Simulation summary

| compound | space group | system | experiment | theory | remark | result |
|---|---|---|---|---|---|---|
| CaCuZnGe2 | I-4m2 | (104) surface | - | DFT-r2SCAN | - | surface energy per unit area 0.95 J m-2 |
| Pd2HfGa | P63/mmc | (10-16) surface | - | DFT-r2SCAN | - | workfunction 3.86 eV |
| Fe4GaAl3 | I4/mmm | (110) surface, slab: large | - | DFT-r2SCAN | - | adsorption energy E_ads of N at the r2SCAN level -0.25 eV; adsorption energy E_ads of O at the r2SCAN level -0.98 eV; r2SCAN-calculated ΔΔE_ads(N − O) 0.729 eV |
| Hg3Zn2Se4S | Imm2 | - | - | r²SCAN+rVV10 | - | crystallographic density D_x 7.04 g/cc; energy above the lowest-energy combination of other phases 59 meV per atom; cohesive energy 2.40 eV per atom |
| Sr5Fe5O14 | C2/m | (20-1) surface | - | DFT-r2SCAN | - | surface energy per unit area 1.15 J m-2 |
| Al16Ti7NbO40 | Fmm2 | - | - | DFT-r2SCAN | - | enthalpy of formation -3.25 eV per atom |
| V20GaSi4C7(021) surface | Cmm2 | - | - | DFT-r2SCAN | - | surface energy per unit area 2.75 J m-2 |
| CoNi3Si4 | Pm | dilute-limit P incorporation | - | DFT-r2SCAN | - | solution energy of P relative to its pure element -0.40 eV; P dissolution enthalpy under solute-saturated conditions 0.06 eV; volume change per P solute atom -0.4 Å^3 |
| Y4Mg3Sn | R-3m | - | - | r²SCAN+rVV10 | - | bulk modulus B 52 GPa |
| alpha-cristobalite SiO2 | P41212 | - | - | derived from the study of a defect (r²SCAN, against HSE06's band edges), and from the study of self-trapping (r²SCAN, with the carrier's self-interaction removed) | - | energy to replace an electron hole with H⁺ -1.01 eV |
| α-NbO2 | - | ion: O, by: vacancy, charge: 0, directions: 3 | - | r²SCAN (on a learned potential's structures, which DFT didn't relax again where its forces were small, with any size correction from that potential's own relaxations) | - | 3D percolation barrier for oxygen vacancy hopping in an uncharged cell 1.35 eV |
| ZrRuSi | P-62m | - | - | DFT-PBEsol | - | modulus of rigidity 109 GPa; Young's modulus 278 GPa |
| Na2Pb2S3 | P-3m1 | - | - | HSE06 with spin-orbit coupling | - | offset of the lowest direct bandgap above the fundamental bandgap (HSE06 hybrid functional with spin–orbit interaction) 0.00 eV |
| AlB2(0001) surface | P6/mmm | - | - | DFT-r2SCAN | - | H2O adsorption energy ΔE_ads in the molecular state from r2SCAN -0.78 eV |
| SrZrN2 | R-3m | - | - | DFT-r2SCAN | - | crystallographic density D_x 5.89 g/cc; energy above the lowest-energy combination of other phases -85 meV per atom; cohesive energy 5.83 eV per atom |
| Ag2HgSnS4(001) surface | I-42m | - | - | r²SCAN+rVV10 | - | ionization potential (IP) 5.49 eV |
| hexagonal ReB2 | - | - | volume = 9.08 Å³/atom (diffraction) | DFT-r2SCAN | - | volume 9.1 Å^3/atom |
| cubic Na3SbSe4 | I-43m | - | - | r²SCAN+rVV10 | - | enthalpy of formation -0.88 eV per atom |
| NdNi4In | F-43m | - | - | DFT-r2SCAN | - | volume 14.8 Å^3/atom |
| AlB2-type MnB2 | P6/mmm | (10-11) surface | - | DFT-r2SCAN | on (10−11), O next to Mn, H to B and Mn | dissociation barrier of adsorbed H2O (r2SCAN) 1.01 eV; E_a(H2O(g) dissociative adsorption, r2SCAN) 0.73 eV; r2SCAN transition-state energy for H2O dissociation 0.731 eV |
| Zr4CN3 | R-3m | compare: mixture | - | PBEsol against the same mixture relaxed again | - | E(compound) − E(competing-phase mixture) in PBEsol 11 meV per atom |
| Mn3(SeO3)4 | P-1 | - | - | r²SCAN+U+rVV10 | - | exfoliation energy normalised by in-plane area 22.4 meV Å⁻² |
| CaYIr4 | F-43m | - | - | r²SCAN+rVV10 | - | enthalpy of formation -0.69 eV per atom |
| Ca3Al2O6 | I4/mmm | - | Ca3Al2O6 (cubic, Pa-3): density = 3.04 g/cm³ (298 K) | DFT-r2SCAN | - | crystallographic density D_x 3.56 g/cc; energy above the lowest-energy combination of other phases 42 meV per atom; cohesive energy 6.02 eV per atom |